When cubic ZnS (biaxially strained by -3% in the (111) plane, cell otherwise fixed) is calculated with PBEsol, the theoretical energy gap is 2.3 eV. Measurements on unstrained ZnS (β, F-43m) find a band gap of 3.54 eV (300 K). We ran r2SCAN-L on InPO2 [R-3m] and found that its volume per atom is 14 Å^3/atom. We ran LDA on tetragonal lanthanum palladium tin silicide LaPdSn2Si [I4mm, no. 107] and found that its volume per atom is 22 Å^3/atom. We ran SevenNet-l3i5 (machine-learned potential) on tetragonal intermetallic Cs2SrMgBi2 [P-4m2, no. 115] and found that its compression modulus is 10 GPa. When tetragonal intermetallic LaPd4Zn2 [I4/mmm, no. 139] is calculated with r2SCAN+rVV10, the theoretical energy gap is 0.0 eV. When monoclinic Cl1 Sb1 Se1 [C2/m, no. 12] (biaxially strained by +3% in the (100) plane, cell otherwise fixed) is calculated with rVV10 (remark: without LO-TO splitting), the maximum zone-center phonon frequency (no LO-TO splitting) is 207 cm-1. We ran PBEsol on monoclinic yttrium silver selenide YAgSe2 [P2/m, no. 10] and found that its formation energy is -1.2 eV per atom. When tetragonal intermetallic Ca2NiIn [P4/mmm, no. 123] is calculated with PBEsol, the theoretical energy gap is 0.0 eV. When monoclinic Ge1 Si3 Ti3 W1 [Pm, no. 6] is calculated with PBEsol, the wavenumber of the lowest-lying optical phonon at the Brillouin zone centre (negative if imaginary) is 107.5 cm-1, the λ is 0.418 and the electronic mean free path ℓ at 300 K is 5.771 nm. When monoclinic Al1 As1 O4 [P21, no. 4] (using the AlPO4 cell parameters) is calculated with PBEsol+D3(BJ), the theoretical energy gap is 4.4 eV. When tetragonal ordered In0.2Al0.8N [I-4, no. 82] is calculated with GW (G0W0@r2SCAN), the theoretical energy gap is 4.4 eV. As measured, In0.2Al0.8N (alloy, P63mc) has a band gap of 4.24 eV (film, along c, 300 K, spectroscopic ellipsometry). We ran BEEF-vdW on triclinic sodium selenide NaSe [P-1, no. 2] and found that its volume per atom is 29 Å^3/atom.